At the PET-MAD-S 1.6 (machine-learned potential) level, the (110) face of orthorhombic MoSiV$_{2}$ (#40) (film thickness 5.8 Å) shows a surface energy of 2.9 J/m2. At the r2SCAN+rVV10 level, the (10$\bar{1}$1) face of rhombohedral Ag$_{2}$CSc$_{2}$ (#166) (film thickness 11.2 Å) shows a density of states within about 0.2 eV of the Fermi level of 0.503 states/eV per atom. According to r2SCAN, C substituting for O (CO) (4-fold site) in high-pressure clinoenstatite (magnesium metasilicate) (1-in-24 replacement) has a net spin moment of the cell of 2 μB and a largest spin moment on one atom of 0.976 μB. At the r2SCAN+D4 level, a neutral native Sr interstitial (Sr$_{\mathrm{i}}$) in hexagonal AlSi$_{5}$Sr$_{4}$Zn$_{2}$ (#187) (calculated in a cell of 36 atoms) shows a density of states within about 0.4 eV of the Fermi level of 0.338 states/eV per atom. According to r2SCAN, tetragonal Ge$_{3}$MoZr$_{4}$ (#140) has a bulk modulus of 148 GPa. According to r2SCAN, triclinic CNiO$_{5}$ (#1) (remark: doubtful: the run may have ended in a false, metastable or unconverged electronic or spin state) has a magnetic moment of 0.3 μB/atom. At the HISS level, monoclinic Ba$_{2}$InTe$_{4}$ (#11) shows a density of states within about 0.4 eV of the Fermi level of 0.059 states/eV per atom. At the r2SCAN level, a neutral Cd antisite on the Hg site (CdHg) in tetragonal ordered Cd$_{0.5}$Hg$_{0.5}$S (#122) (32-site supercell, all Δμ = 0 relative to the elemental phases) shows a formation energy of -1.2 eV. At the HSE06 level, the (101) surface of PdNi2Al3 (P4/mmm) (13.8 Å film) shows a computed band gap of 0.0 eV. At the MS-PBEl level, the (001) face of tetragonal Cl$_{4}$Cs$_{2}$Mg (#139) (film thickness 8.4 Å) shows an electron affinity of 0.6 eV. At the r2SCAN level, tetragonal Al$_{2}$Ga$_{3}$In$_{3}$P$_{8}$ (#81) shows a lattice constant a of 5.632 Å and a lattice constant c of 11.21 Å. According to r2SCAN+D3(BJ), Se substituting for I (SeI) (5-fold site) in orthorhombic cesium calcium iodide (CsCaI$_{3}$) (#63) (1-in-18 replacement) (remark: doubtful: it includes the strain energy of another functional's geometry) has a substitution energy of 2.2 eV. At the HSE06 level, Sr substituting for Na (SrNa) in trigonal Hf$_{2}$N$_{3}$Na (#164) (1-in-4 replacement) shows a computed widest gap near the Fermi level of 2.171 eV and a computed gap between filled and empty levels of 0.000 eV. According to HSE06, monoclinic Al$_{2}$GaN$_{3}$ (#12) has a computed smallest direct gap of 4.953 eV. Experimentally, Al2GaN3 (alloy, P63mc) has a band gap of 4.87 eV (film, optical transmittance and reflectance). At the PBEsol level, a neutral Nb vacancy defect (VNb) (next to 4 Nb and 4 Ti) in cubic Nb$_{3}$Ti (#225) (calculated in a cell of 32 atoms) shows a density of states within about 0.4 eV of the Fermi level of 1.508 states/eV per atom. At the vdW-DF-C09 level, the (11$\bar{2}$0) face of rhombohedral Ba$_{2}$IP (#166) (film thickness 4.7 Å) shows a computed band gap of 2.0 eV. At the PBEsol level, In substituting for Y in YB4 (P4/mbm) (1 in 8) shows a substitution energy of 5.4 eV. At the vdW-DF3-opt1 level, the (100) surface of In2Ga2AlAs5 (I-4m2) (8.2 Å film) (remark: doubtful: it includes the strain energy of another functional's geometry) shows a surface energy of 0.7 J/m2. At the PBEsol level, the (110) face of tetragonal N$_{4}$Nb$_{2}$TaTi (#99) (film thickness 10.8 Å) shows a density of states within about 0.2 eV of the Fermi level of 0.458 states/eV per atom. At the r2SCAN level, a neutral Se antisite on the Rh site (SeRh) (6-fold site) in tetragonal PdRh$_{5}$Se$_{8}$ (#119) (calculated in a cell of 28 atoms) shows a density of states within about 0.4 eV of the Fermi level of 0.482 states/eV per atom. According to r2SCAN0, orthorhombic CdHg$_{2}$Se$_{3}$ (#36) has a computed band gap of 1.3 eV. At the MACE-MPA-0 (machine-learned potential) level, Ge substituting for Cu in Pt7Cu (Fm-3m) (1 in 4) shows a substitution energy of -0.5 eV. At the vdW-DF-C09 level, a neutral native Ru interstitial (Ru$_{\mathrm{i}}$) in tetragonal In$_{5}$La$_{9}$Ru$_{4}$ (#139) (36-site supercell, all Δμ = 0 relative to the elemental phases) (remark: doubtful: it includes the strain energy of another functional's geometry) shows a formation energy of 0.8 eV. According to mBEEF, D022 NbPd$_{3}$ has a density of states within about 0.4 eV of the Fermi level of 0.470 states/eV per atom. At the PBEsol level, trigonal BInPSb (#156) shows a bulk modulus of 77 GPa. At the HSE06 level, the (110) face of tetragonal La$_{5}$RuSe$_{4}$ (#87) (film thickness 13.4 Å) shows a work function of 2.6 eV. At the SevenNet-l3i5 (machine-learned potential) level, the (001) face of FeB-type hafnium monosilicide (film thickness 5.2 Å) shows a surface energy of 2.1 J/m2. According to r2SCAN, Li substituting for Zn (next to 1 Rh, 9 Ti and 4 Zn) in Ti3RhZn2 (P4mm) (1 in 8) has a lattice constant a of 3.126 Å, a lattice constant c of 9.362 Å, a mean distance from the doped site to its 14 nearest neighbours of 2.901 Å and a change in volume per atom of 0.248 %. At the v2-sregTM level, orthorhombic Ag$_{2}$CaSn (#59) shows a density of states within about 0.2 eV of the Fermi level of 0.223 states/eV per atom. At the HSE06 level, the (11-20) surface of ScRu2CoGa4 (R-3m) (10.6 Å film) shows a computed band gap of 0.0 eV. At the PET-OMat-S (machine-learned potential) level, a neutral Cu antisite on the Mn site (CuMn) in tetragonal CuMn$_{2}$Rh$_{9}$ (#123) (48-site supercell, all Δμ = 0 relative to the elemental phases) shows a formation energy of 0.9 eV. At the PBEsol level, orthorhombic Co$_{2}$FeGe$_{2}$ (#51) shows a formation energy of -0.2 eV/atom.